{"compound": "half-Heusler LuPdSb", "space_group": "F-43m", "method": "HSE03", "calculated minimum direct band gap [eV]": 1.200}
{"compound": "layered lithium cobalt oxide", "space_group": "R-3m", "system": "P = 6 GPa", "method": "GW (G0W0@PBEsol)", "calculated minimum direct band gap [eV]": 1.989}
{"compound": "alpha-lithium antimonide", "method": "HSE06@PBE", "calculated minimum direct band gap [eV]": 2.457, "expt.": "Li3Sb (Fm-3m): smallest direct gap = 3.1 eV (film, optical)"}
{"compound": "KLiSe", "space_group": "P4/nmm", "system": "(110) biaxial strain, ε_∥ = +1.5%, ε_⊥ = 0", "method": "AM05", "calculated minimum direct band gap [eV]": 2.511}
{"compound": "SnCdZnTe3", "space_group": "P3m1", "method": "HSE06@PBE", "calculated minimum direct band gap [eV]": 1.579}
{"compound": "In2AlP3", "space_group": "P3m1", "method": "DFT-PBEsol", "calculated minimum direct band gap [eV]": 1.164}
{"compound": "MgCN2 (magnesium cyanamide)", "space_group": "R-3m", "system": "(0001) biaxial strain, ε_∥ = +2.4%, ε_⊥ = 0", "method": "HSE06@PBE", "calculated minimum direct band gap [eV]": 5.668}
{"compound": "chalcopyrite lithium indium telluride", "space_group": "I-42d", "method": "DFT-PBEsol", "calculated minimum direct band gap [eV]": 1.458, "expt.": "band gap = 1.46 eV (chalcopyrite)"}
{"compound": "rock salt strontium oxide", "system": "(111) plane strained biaxially by -0.5%", "method": "PBEsol+D3(BJ)", "calculated minimum direct band gap [eV]": 3.215, "expt.": "unstrained SrO (NaCl structure, Fm-3m): smallest direct gap = 5.79 eV (2 K, at X)"}
{"compound": "ordered AlAs0.5Sb0.5", "space_group": "P-4m2", "system": "(001) plane strained biaxially by +2%", "method": "HSE03", "calculated minimum direct band gap [eV]": 1.132}
{"compound": "Cs2PdC2", "space_group": "P-3m1", "method": "HSE06@PBE", "calculated minimum direct band gap [eV]": 2.754}
{"compound": "GaBAs2", "space_group": "P-4m2", "system": "(001) biaxial strain, ε_∥ = +2.4%, ε_⊥ = 0", "method": "DFT-HSE06", "calculated minimum direct band gap [eV]": 1.360}
{"compound": "Ba2CuO2Br", "space_group": "R-3m", "method": "DFT-HSE06", "calculated minimum direct band gap [eV]": 3.872}
{"compound": "fluorite-type strontium chloride", "system": "(001) plane strained biaxially by +1%", "method": "HSE06@PBE", "calculated minimum direct band gap [eV]": 6.784, "expt.": "unstrained SrCl2 (Fm-3m): band gap = 7.5 eV"}
{"compound": "tetragonal PbTiO3", "space_group": "P4mm", "method": "GW (G0W0@PBE)", "calculated minimum direct band gap [eV]": 3.817}
{"compound": "ordered Ge0.125Si0.875", "space_group": "P3m1", "method": "DFT-HSE06", "calculated minimum direct band gap [eV]": 1.539}
{"compound": "Cu2O", "space_group": "Pn-3m", "method": "DFT-HSE06", "calculated minimum direct band gap [eV]": 1.763, "expt.": "band gap = 2.2 eV (cuprite)"}
{"compound": "B3 aluminum antimonide", "system": "uniaxially strained by -3% along [110]", "method": "GLLB-SC", "calculated minimum direct band gap [eV]": 2.407, "expt.": "unstrained AlSb (zincblende, F-43m): smallest direct gap = 2.22 eV"}
{"compound": "In2ScN3", "space_group": "P-3m1", "method": "DFT-HSE06", "calculated minimum direct band gap [eV]": 2.304}
{"compound": "CaMg2Sb2", "space_group": "P-3m1", "system": "(0001) plane strained biaxially by -0.5%", "method": "DFT (LDA)", "calculated minimum direct band gap [eV]": 1.458}
{"compound": "AlBNP", "space_group": "R3m", "system": "shear strain of +3% between the [1-100] and [0001] directions", "method": "PBE0@PBE", "calculated minimum direct band gap [eV]": 3.180}
{"compound": "zinc blende aluminum arsenide", "system": "uniaxially strained by +1.5% along [110]", "method": "GW (G0W0@PBE)", "calculated minimum direct band gap [eV]": 2.598, "expt.": "unstrained AlAs (zinc blende, F-43m): smallest direct gap = 3.03 eV (300 K)"}
{"compound": "2H-zinc sulfide", "system": "P = 8 GPa", "method": "PBE+rVV10L+U", "calculated minimum direct band gap [eV]": 3.254, "expt.": "ZnS (2H, P63mc) at ambient pressure: band gap = 3.91 eV (2 K, gap at Gamma)"}
{"compound": "cristobalite-like boron phosphate", "method": "HSE06@PBE", "calculated minimum direct band gap [eV]": 9.791}
{"compound": "ordered In0.5Al0.5N", "space_group": "P3m1", "system": "(10-10) plane strained biaxially by -1.2%", "method": "HSE06@PBE", "calculated minimum direct band gap [eV]": 2.099, "expt.": "In0.5Al0.5N (alloy, wurtzite, P63mc): optical gap = 2.56 eV (film, sputtered on sapphire, degenerate n-type 10^20-10^21 cm-3, Burstein-Moss shifted)"}
{"compound": "ceria (CeO2)", "space_group": "Fm-3m", "method": "PBE0", "calculated minimum direct band gap [eV]": 4.509, "expt.": "smallest direct gap = 3.27 eV (cubic fluorite, powder, UV-vis absorption)"}
{"compound": "ordered Mg0.5Zn0.5O", "space_group": "P-6m2", "method": "HSE06@PBE", "calculated minimum direct band gap [eV]": 3.853, "expt.": "Mg0.5Zn0.5O (alloy, P63mc): band gap = 4.5 eV (film)"}
{"compound": "ordered Hg0.5Cd0.5S", "space_group": "P3m1", "system": "using the HgZnS2 cell parameters", "method": "PBE+D4", "calculated minimum direct band gap [eV]": 0.423}
{"compound": "Al3P2As", "space_group": "I-4m2", "method": "B3PW91", "calculated minimum direct band gap [eV]": 3.098}
{"compound": "cubic boron nitride", "system": "(110) plane strained biaxially by -2%", "method": "DFT-PBEsol", "calculated minimum direct band gap [eV]": 8.596, "expt.": "BN (hexagonal (layered), P63/mmc): smallest direct gap = 6.42 eV (film, 300 K, photocurrent excitation spectroscopy)"}
{"compound": "zinc-blende InP", "space_group": "F-43m", "system": "-0.75% uniaxial strain along [001]", "method": "DFT-PBEsol", "calculated minimum direct band gap [eV]": 0.545, "expt.": "unstrained InP (sphalerite, F-43m): band gap = 1.35 eV (at Γ)"}
{"compound": "tetragonal calcium carbide", "method": "DFT (LDA)", "calculated minimum direct band gap [eV]": 2.074}